| Crystal | Symmetry | Case | Functional | Remark | Calculated energy band gap [eV] | observed |
|---|---|---|---|---|---|---|
| Mo2Ta5 (001) | #139 | 11.4 Å film | hybrid DFT (HSE06) | - | 0.00 | - |
| Sr3BeN2O | P4/mmm | - | BEEF-vdW | - | 1.23 | - |
| scandium monosulfide (10-10) | #194 | 9.2 Å film | hybrid DFT (HSE06) | - | 0.00 | bulk ScS (Fm-3m): band gap 0 eV (a metal, no gap) |
| ZnPd2Ba6 (11-20) | #162 | 3.9 Å film | DFT-PBEsol | - | 0.00 | - |
| Ni8ScP2 | #12 | - | vdW-DF-cx | - | 0.00 | - |
| ZnIrZr2 (010) | #11 | 8.6 Å film | DFT-PBEsol | - | 0.00 | - |
| CuPt4 (110) | #87 | 8.6 Å film | hybrid DFT (HSE06) | - | 0.00 | - |
| Ge4N4SO | Cm | - | DD-RSH-CAM | - | 4.94 | - |
| KTlCl4 | I41/a | (101) surface, 12.6 Å film | hybrid DFT (HSE06) | - | 4.03 | - |
| SnZrTi2Pb4O12 | #42 | - | DFT (r2SCAN) | - | 2.90 | - |
| AlZr2HfN | #63 | - | HISS | - | 0.00 | - |
| NiPt2Co | - | (100) slab, about 9 Å thick ({110} on the underlying tetragonal axes) | hybrid DFT (HSE06) | - | 0.00 | - |
| V2B3 | #63 | - | TM | - | 0.00 | - |
| AlNiSc2 (110) | #123 | 6.8 Å film | PBEsol+DMFT | - | 0.00 | - |
| titanium orthosilicate (100) | #113 | 6.6 Å film | GW (G0W0@r2SCAN) | - | 5.11 | - |
| NiCo4Ru3Fe2 | #6 | - | PBEsol+SOC | - | 0.00 | - |
| Ag8Pd3 (100) | #12 | 8.6 Å film | DFT (LDA) | - | 0.00 | - |
| Zn5Pd2 (100) | #127 | 13.1 Å film | hybrid DFT (HSE06) | - | 0.00 | - |
| TiRuPtAl | P4mm | (110) surface, 8.9 Å film | hybrid DFT (HSE06) | - | 0.00 | - |
| Cd4SSe2Te | I-42m | (100) surface, 12.2 Å film | DFT-PBEsol | doubtful: the cell's symmetry or starting geometry may have kept it from a lower structure | 0.43 | - |
| CuAgS6 | #12 | two-dimensional crystal, 2 layers | HSE06+D3(BJ) | - | 0.00 | - |
| LaInAl | P-6m2 | - | DFT-PBEsol | - | 0.00 | - |
| Hf2Zr2SnS10 | C2/m | - | HSE06+D3(BJ) | - | 1.44 | - |
| Al2IrSc (001) | #63 | 7.0 Å film | DFT-PBEsol | - | 0.00 | - |
| MoV4Ta5 | #8 | - | vdW-DF-cx | - | 0.00 | - |
| CaF2 | Fm-3m | - | DFT-PBEsol | - | 7.21 | band gap 12.0 eV (fluorite) |
| Ni3Si | Pm-3m | (311) surface, 5.2 Å film | DFT-PBEsol | - | 0.00 | bulk Ni3Si (Pm-3m): band gap 0 eV (metallic, no gap) |
| CuScSe2 | #156 | - | hybrid DFT (HSE06) | - | 1.64 | - |
| CdSiPAs | #24 | - | evGW0@PBEsol | - | 1.74 | - |
| PdIrSi2 (110) | #11 | 8.8 Å film | hybrid DFT (HSE06) | - | 0.00 | - |
| MnSn2O2Cl2 | C2/m | - | r2SCAN+rVV10 | not the ground state | 1.66 | - |
| Cd2Si | #225 | - | hybrid DFT (HSE06) | - | 0.00 | - |